When NaInS2 [R-3m] is calculated with r2SCAN, the cell volume per atom is 21.0 Å³/atom. In the lab, it shows a volume of 20.76 Å³/atom (diffraction).
When the (010) surface of FeCo6 [C2/m] is calculated with r2SCAN (remark: on (010), next to Co and Fe), the energy barrier for N2 dissociation from the molecularly adsorbed state (r²SCAN) is 1.74 eV, the r²SCAN barrier height Eb for dissociative chemisorption of gaseous N2 is 1.44 eV, the dissociative chemisorption energy of N2 with fragments on neighbouring sites at the r²SCAN level is -0.52 eV and the transition-state (TS) energy for N2 splitting at the r2SCAN level is 1.436 eV.
We ran r2SCAN on Hf2Zr2C3 [C2/c] and found that its E_form is -0.97 eV/atom.
We ran r2SCAN on the Hf6Os7Al16(311) surface [Fm-3m] and found that its surface energy per unit area is 2.11 J/m².
We ran r2SCAN on Va_O^{0} in Ho2PdO4 [Cmce] (remark: 4f moments left out) and found that its vacancy-induced Δμ_tot is 0.00 Bohr magnetons.
We ran r2SCAN, against HSE06's band edges on Zn_i in Ca3Al3SbSi2O14 [P321] and found that its donor energy level below the bottom of the conduction band is 1.34 eV and its deepest defect energy level (above the VBM or below the CBM, whichever is closer) is 1.34 eV.
We ran HSE06 on In5P3Te3 [Cm] and found that its total magnetic moment per atom is 0.00 μB/atom.
When perovskite DyGaO3 is calculated with r2SCAN (remark: 4f moments left out), the total magnetic moment per atom is 0.00 μB/atom.